With DFT (PBEsol), we obtain for Hf5TiC2N4 (P-3m1) a volume of 11.3 Å³ per atom.
With AM05, we obtain for wurtzite aluminium nitride (P6₃mc) a volume of 10.5 Å³ per atom. As measured, it has a volume of 10.43 Å³/atom (diffraction).
With DFT (PBE), we obtain for hafnium(IV) silicate (HfSiO₄) (F-43m) a volume of 23.0 Å³ per atom. In the lab, HfSiO4 (I41/amd) shows a volume of 10.73 Å³/atom (diffraction).
Calculations on BeIBr (Ima2) ((001) biaxial strain, ε = -3.6%) with PBE+D3(BJ) yield a volume of 29.1 Å³ per atom.
With EAM (force field), we obtain for tetrataenite (NiFe) ((001) biaxial strain, ε = +2%) a volume of 10.4 Å³ per atom. As measured, unstrained NiFe (P4/mmm) has a volume of 11.49 Å³/atom (diffraction).
Calculations on karrooite (magnesium dititanate) (Cmcm) ((001) biaxial strain, ε = +1%) with GFN1-xTB (tight binding) yield a volume of 10.1 Å³ per atom. Experimentally, unstrained MgTi2O5 (Cmcm) has a volume of 11.37 Å³/atom (diffraction).
Calculations on ordered InTe₀.₅Se₀.₅ (P-6m2) with DFT-LDA yield a volume of 31.3 Å³ per atom.
Calculations on WC-type niobium(III) nitride ((10-10) biaxial strain, ε = -2.4%) with DFT (PBEsol) yield a volume of 10.3 Å³ per atom. When unstrained NbN (P-6m2) is measured, the volume is 10.44 Å³/atom (diffraction).
Calculations on B31 nickel monosilicide with PET-OMat-S (machine-learned potential) yield a volume of 12.1 Å³ per atom. In the lab, NiSi (Pnma) shows a volume of 12.15 Å³/atom (diffraction).
With DFT-LDA, we obtain for silicon(IV) oxide (SiO₂) (P6₃22) ((10-10) biaxial strain, ε = +2.4%) a volume of 15.3 Å³ per atom. Experimentally, unstrained SiO2 (P3221) has a volume of 12.55 Å³/atom (diffraction).
Calculations on yttrium monoaluminate (YAlO₃) (R32) (P = 6 GPa) with DFT (PBE) yield a volume of 11.3 Å³ per atom. Measurements on YAlO3 (P63/mmc) at ambient pressure find a volume of 12.34 Å³/atom (diffraction).
With DFT (PBE), we obtain for Fe₅CdO₈ (F-43m) a volume of 11.5 Å³ per atom.
With DFT-LDA, we obtain for GaAl₃P₃As (R3m) (uniaxial strain ∥ [0001]: +1.2%) a volume of 20.7 Å³ per atom.
With DFT (PBEsol), we obtain for SnGeSSe (R3m) (remark: doubtful: it relaxed to a cell whose proportions differ from the given one's by over 8%) a volume of 22.7 Å³ per atom.
Calculations on YLuSi₂O₇ (C2/m) ((100) biaxial strain, ε = -1%) with PET-OMat-S (machine-learned potential) yield a volume of 12.9 Å³ per atom.
With DFT (PBEsol), we obtain for BaSrRu₂O₆ (Imm2) a volume of 12.4 Å³ per atom.
With DFT (PBE), we obtain for CuAu-type NaBi (P = 1 GPa) a volume of 28.4 Å³ per atom.
Calculations on Al₂NP (P3m1) ((10-10) biaxial strain, ε = -1.5%) with optB86b-vdW yield a volume of 14.8 Å³ per atom.
Calculations on MoTiN2 (P4/mmm) (at 2.5 GPa) with PET-MAD-S 1.6 (machine-learned potential) yield a volume of 9.7 Å³ per atom.
With PBEsol+U, we obtain for SrBaMg₄Sb₄ (P2/m) a volume of 30.8 Å³ per atom.
With DFT (PBE), we obtain for divanadium nitride (V₂N) (P4₂/mnm) a volume of 10.7 Å³ per atom.
Calculations on Ta2NbW2C5 (R-3m) (at 2.5 GPa) with DFT (PBE) yield a volume of 10.9 Å³ per atom.
Calculations on Sr₂Pd₄As₂SbP (P4mm) ((100) biaxial strain, ε = +0.8%) with DFT (PBE) yield a volume of 20.9 Å³ per atom.
With DFT (PBE), we obtain for ordered Hf₀.₄Zr₀.₆O₂ (R-3m) (P = 8 GPa) a volume of 10.7 Å³ per atom.